[HSE06@PBE] MgCd3O4 (P3m1), -1% uniaxial strain parallel to [0001]: theoretical lowest direct bandgap = 1.455 eV
[rSCAN] MgGe2TiO5 (P3m1), constrained to the MgGe2HfO5 lattice (remark: doubtful: the gap is so narrow that the bands may be crossed or inverted): theoretical lowest direct bandgap = 0.119 eV
[r²SCAN] antiperovskite Ca3SnO, strained +2.25% in shear between [001] and [110] (remark: doubtful: the gap is so narrow that the bands may be crossed or inverted): theoretical lowest direct bandgap = 0.138 eV
[r2SCAN+rVV10] BAs (boron arsenide) (P6_3/mmc), biaxially strained by -1% in the (0001) plane (remark: doubtful: the gap is so narrow that the bands may be crossed or inverted): theoretical lowest direct bandgap = 0.181 eV [experimental value: unstrained BAs (zinc blende, F-43m): smallest direct gap = 4.12 eV (300 K, spectroscopic ellipsometry)]
[PBE0@PBE] LaLuO3 (Pnma): theoretical lowest direct bandgap = 8.277 eV [experimental value: optical gap = 5.6 eV (perovskite)]
[LDA] In2GaAlP4 (P3m1): theoretical lowest direct bandgap = 0.464 eV
[HSEsol] Au2AsPO8 (C2): theoretical lowest direct bandgap = 3.316 eV
[HSE06@PBE] BiSbSTe2, sheet: theoretical lowest direct bandgap = 1.528 eV
[PBE+D3] Al2O3 (R-3), +1.5% shear strain between [1-100] and [0001]: theoretical lowest direct bandgap = 5.813 eV [experimental value: unstrained Al2O3 (corundum (alpha), R-3c): optical gap = 8.8 eV (300 K, optical spectroscopy)]
[WC] zinc-blende beryllia: theoretical lowest direct bandgap = 7.431 eV [experimental value: BeO (P63mc): band gap = 10.4 eV]
[HSE06+D3(BJ)] NaCuO (I4/mmm): theoretical lowest direct bandgap = 2.767 eV
[GW (G0W0 from PBEsol)] Na2HgO2 (I4/mmm): theoretical lowest direct bandgap = 3.628 eV